{"compound": "YbRuO3", "space_group": "Pnma", "method": "DFT (PBEsol)", "remark": "doubtful", "magnetic moment [μB/atom]": 0.37}
{"compound": "OsF2I2", "space_group": "Cmmm, No. 65", "method": "r²SCAN+rVV10", "V/N [A^3/atom]": 23.4}
{"compound": "BeCd2Se2Te", "space_group": "P3m1, No. 156", "system": "on the lattice of BeZn2Se2Te", "method": "SCAN0", "calculated E_gap [eV]": 3.33}
{"compound": "Ti4B3C", "space_group": "Pm-3m, No. 221", "method": "PET-OMAD-S (machine-learned potential)", "minimum optical phonon frequency ω_min at the Γ point (imaginary modes negative) [cm^-1]": 220.6}
{"compound": "Cr-Rh-Ni-Zn compound CrRh4NiZn2", "space_group": "P4/mmm, No. 123", "method": "optB86b-vdW", "remark": "doubtful: it includes the strain energy of another functional's geometry", "formation energy [eV/atom]": -0.12}
{"compound": "CdHgGe2P3As", "space_group": "P1, No. 1", "method": "r2SCAN meta-GGA", "calculated density [g/cm3]": 5.622, "⟨dNN⟩ [Å]": 2.405, "a-axis length [Å]": 5.782, "cell length b [Å]": 5.820, "unit-cell edge length c [Å]": 6.835, "average distance from the Cd site to its 4 nearest neighbors [Å]": 2.580}
{"compound": "SrClI", "space_group": "C2/m, No. 12", "method": "DFT-LDA", "remark": "doubtful: it includes the strain energy of another functional's geometry", "formation energy [eV/atom]": -2.36}
{"compound": "C5FeO5", "space_group": "C2/c", "system": "+2% biaxial strain in the (001) plane", "method": "PET-OMat-S+D3(BJ) (machine-learned potential)", "V/N [A^3/atom]": 16.2, "measured": "unstrained C5FeO5 (C2/c): volume 16.01 Å³/atom (diffraction)"}
{"compound": "geikielite (MgTiO3)", "system": "-3% uniaxial strain along [0001]", "method": "rigid-ion Morse (force field)", "energy difference ΔE with respect to the unstrained lattice [meV atom⁻¹]": 7.268, "σ (uniaxial, tension positive) [GPa]": -7.337}
{"compound": "CdZnO2", "space_group": "P3m1", "method": "HSE06 hybrid DFT", "calculated Eg (direct) [eV]": 1.290}
{"compound": "MnNi7", "space_group": "P-6m2", "method": "BEEF-vdW", "DOS within ~0.2 eV of EF [states/eV per atom]": 1.388, "spin polarization around the Fermi energy [%]": -71.14, "maximum site-projected spin moment [μB]": 3.213}
{"compound": "Pb2CdS3 (lead cadmium sulfide)", "space_group": "I4/mmm, No. 139", "system": "+0.5% biaxial strain in the (110) plane", "method": "DFT (PBEsol)", "energy difference ΔE with respect to the unstrained lattice [meV atom⁻¹]": 0.425, "average in-plane stress (tensile positive) [GPa]": 0.698}
{"compound": "Y-Pt-Ga compound Y4Pt3Ga", "space_group": "Pmm2, No. 25", "system": "+2% biaxial strain in the (001) plane", "method": "PET-OMAD-S (machine-learned potential)", "V/N [A^3/atom]": 22.2}
{"compound": "CrPt", "space_group": "P4/mmm", "system": "-2% uniaxial strain along [001]", "method": "DFT (PBEsol)", "magnetic moment [μB/atom]": 0.00}
{"compound": "Ta2WGe2", "space_group": "P4/mbm", "system": "+1.5% biaxial strain in the (001) plane", "method": "PET-OMAD-S (machine-learned potential)", "V/N [A^3/atom]": 16.0}
{"compound": "CrSCl", "space_group": "P3m1", "system": "at 6 GPa", "method": "rev-vdW-DF2", "a-axis length [Å]": 3.335, "unit-cell edge length c [Å]": 5.330, "calculated density [g/cm3]": 3.865, "⟨dNN⟩ [Å]": 2.337, "shortest Cr–X distance (X in the first shell) [Å]": 2.288, "largest Cr–ligand distance in the first coordination shell [Å]": 2.433}